First-principles data

Formula, Space group, Case, Theory, Remark, Result, measured
YScIn2N4, "Pm, No. 6", +1.5% biaxial strain in the (001) plane, PET-OMAD-S (machine-learned potential), -, V/N 13 Å³/atom, -
beta-tetraphosphorus pentasulfide, -, -, PBEsol+D3(BJ), -, theoretical energy band gap 2.2 eV, -
CdSn5O6, -, 2D form, GLLB-SC, -, theoretical energy band gap 3.1 eV, -
PtMoSeTe3, -, 2D form, rVV10, -, theoretical energy band gap 0.0 eV, -
strontium titanate (SrTiO3), "P4mm, No. 99", -, TPSS, doubtful, theoretical minimum direct energy gap 2.262 eV, SrTiO3 (Pm-3m): smallest direct gap = 3.85 eV (spectroscopic ellipsometry at room temperature)
HfWSiC, "Pmmm, No. 47", -, DFT-PBE, without LO-TO splitting, ω_max(Γ) 480 1/cm, -
praseodymium (Pr), "Fm-3m, No. 225", -, LDA (VWN), -, average DOS within approximately ±0.2 eV of the Fermi level 6.361 states/eV per atom; Fermi velocity averaged over the Fermi surface 1.388 10⁵ m/s; spin polarization near EF 70.12 %; max. atomic spin moment ms 1.614 μB, "Pr (α-dcph, P63/mmc): ordered moment = 0.36 μB (for Pr)"
wurtzite InAs, P63mc, -, DFT-HSE06, -, theoretical energy band gap 0.3 eV, "InAs (wurtzite, P63mc): band gap = 0.48 eV (nanostructure, 10 K, polarized photocurrent spectroscopy)"
monoclinic GaAlO3, -, "+3% uniaxial strain along [010], other dimensions held", DFT-PBEsol, -, theoretical minimum direct energy gap 2.739 eV, "GaAlO3 (alloy, R-3c): band gap = 6.45 eV (film, XPS energy-loss onset)"
CrRuAs2, Pmc21, -, DFT-PBEsol, -, mass density 8.496 g/cm³; mean NN distance 2.429 Å; unit cell dimension a 3.444 Å; b 6.145 Å; c-axis lattice parameter 5.595 Å; average of the 6 shortest interatomic distances from the Ru site 2.509 Å, -
AuAg2Cu2In7, "P2, No. 3", at 2 GPa, DFT-PBEsol, -, average DOS within approximately ±0.4 eV of the Fermi level 0.352 states/eV per atom, -
ordered AlP0.5As0.5, "Pm, No. 6", -, PET-OMAD-S (machine-learned potential), -, relative energy vs. Cm ordering 2.248 meV per atom, -
wurtzite AlSb, P63mc, +2.4% biaxial strain in the (11-20) plane, DFT-PBE, -, energy difference ΔE with respect to the unstrained lattice 10.92 meV per atom; ⟨σ∥⟩ (tension positive) 2.381 GPa, -
tetragonal tungsten disilicide, -, -1.5% biaxial strain in the (100) plane, PET-OMat-S (machine-learned potential), -, energy difference ΔE with respect to the unstrained lattice 8.930 meV per atom; ⟨σ∥⟩ (tension positive) -7.171 GPa, -
Fe2GeO, "Cmmm, No. 65", -, SCAN, doubtful: it includes the strain energy of another functional's geometry, E_form -0.4 eV/atom, -
Sn2CO6, C222, -, DFT-PBE, -, average electron effective mass 0.48 mₑ, -
Pb2TiSiO6, "Fm-3m, No. 225", -, PW91, doubtful: it includes the strain energy of another functional's geometry, E_form -2.1 eV/atom, -
titanium orthosilicate (TiSiO4), "P2, No. 3", -, DFT-r2SCAN, -, unit cell dimension a 5.753 Å; b 5.255 Å; c-axis lattice parameter 9.174 Å; mass density 2.514 g/cm³; mean NN distance 1.672 Å; lattice parameter β (conventional cell) 90.25 deg, -
Lu3TaO7, "Cmmm, No. 65", -, MACE-MPA-0+D3(BJ) (machine-learned potential), -, E_form -3.6 eV/atom, -
indium monoselenide (InSe), -, "2D form, +1% biaxial strain in its plane", DFT-HSE06, "doubtful: the step to a band edge, which was taken from another method's bands, may not hold here", valence band maximum below the vacuum level 6.3 eV, -
MgZn2O3, "R3, No. 146", +2.4% biaxial strain in the (0001) plane, DFT-PBEsol, -, orientationally averaged effective hole mass (harmonic average) 0.660 mₑ; energy difference ΔE with respect to the unstrained lattice 7.815 meV per atom; ⟨σ∥⟩ (tension positive) 4.345 GPa, -
rocksalt zirconium nitride, -, -, DFT-r2SCAN, -, V/N 12 Å³/atom, volume = 11.99 Å³/atom (diffraction)
ordered Cs1.5Na1.5OBr, "Fmmm, No. 69", -, SevenNet-0+D3(BJ) (machine-learned potential), -, Voigt–Reuss–Hill shear modulus 13.40 GPa; Hill-averaged Young's modulus 33.54 GPa, -
Ge2Si5C5, Cm, -, DFT-PBE, doubtful, average DOS within approximately ±0.4 eV of the Fermi level 0.124 states/eV per atom, -
rubidium tetrachloroplatinate (Rb2PtCl4), "P4/mmm, No. 123", on the lattice of Cs2PtCl4, DFT-PBEsol, -, lowest Γ-point phonon frequency excluding acoustic modes (imaginary reported as negative) 44.25 1/cm, -
K5AgS3, P-62m, -, DFT-PBEsol, -, mass density 2.301 g/cm³; mean NN distance 2.854 Å; unit cell dimension a 8.462 Å; c-axis lattice parameter 4.649 Å; average distance from the S site to the atoms in its nearest-neighbour shell 2.477 Å, -
TaRu3, "Pm-3m, No. 221", -, DFT-PBE, -, unit cell dimension a 3.897 Å; mass density 13.59 g/cm³; mean NN distance 2.756 Å; closest interatomic contact involving ruthenium 2.756 Å, -
Sr2GeMnO6, P-3m1, at 6 GPa, DFT-PBEsol, not the ground state, average electron effective mass 1.76 mₑ, -
CdMnTi2O6, "R3, No. 146", -, SevenNet-0 (machine-learned potential), -, C44 32.81 GPa; νH 0.359; polycrystalline P-wave velocity 6.410 km/s; transverse acoustic velocity vT in polycrystalline form 3.004 km/s; Debye temperature ΘD from the average sound velocity 443.1 K, -
tin (Sn), "Imma, No. 74", -, MS2, -, average DOS within approximately ±0.4 eV of the Fermi level 0.507 states/eV per atom, -
ordered MgSn0.5Ge0.5O3, "R3, No. 146", -, SevenNet-l3i5 (machine-learned potential), -, C44 66.75 GPa; νH 0.276; polycrystalline P-wave velocity 7.067 km/s; transverse acoustic velocity vT in polycrystalline form 3.930 km/s; Debye temperature ΘD from the average sound velocity 587.6 K, -
Cu2InScO4, "P2/m, No. 10", -, MACE-MPA-0+D3(BJ) (machine-learned potential), -, lowest Γ-point phonon frequency excluding acoustic modes (imaginary reported as negative) 68.13 1/cm, -